We ran DFT (PBEsol) on hexagonal diamond tin (P63/mmc, #194) and found that its density is 5.649 g/cm³, its mean distance to the nearest neighbour is 2.827 Å, its lattice constant a is 4.613 Å, its lattice constant c is 7.574 Å and its mean distance from the Sn site to its 4 nearest neighbours is 2.830 Å. As measured, Sn (I41/amd) has a density of 7.2984 g/cm³ (293 K).

We ran DFT (PBEsol) on ilmenite silver bismuthate (under biaxial strain of -0.8% in the (0001) plane) and found that its volume is 14 Å³/atom. Experimentally, unstrained AgBiO3 (R-3) has a volume of 14.81 Å³/atom (diffraction).

When an isolated sheet of SnPt2S2Te3Se (uniaxial strain εxx = -2.4%, x ∥ shortest lattice vector) is calculated with r2SCAN+rVV10 (remark: doubtful), the ionization energy is 5.4 eV.

We ran HSE06 hybrid DFT on tetragonal yttrium oxychloride and found that its theoretical smallest direct gap is 6.553 eV.

When Na2VF6 (P-31m, #162) is calculated with r2SCAN meta-GGA, the density of states within about 0.2 eV of the Fermi level is 0.609 states/eV per atom, the spin polarisation near the Fermi level is 100 % and the largest spin moment on one atom is 0.996 μB.

We ran HSE06@PBE on W2Mo2S7Se (P3m1, #156) (under biaxial strain of -1% in the (0001) plane) and found that its theoretical band gap is 1.2 eV.

We ran DFT (PBE) on sulfur (R-3m, #166) (remark: doubtful: it includes the strain energy of another functional's geometry) and found that its energy relative to the P3221 structure is 483.1 meV/atom.

We ran DFT (PBEsol) on KLaZrTiO6 (I-4) (+1.5% biaxial strain in the (001) plane) and found that its energy relative to the unstrained cell is 5.053 meV/atom and its mean in-plane stress, positive in tension is 4.433 GPa.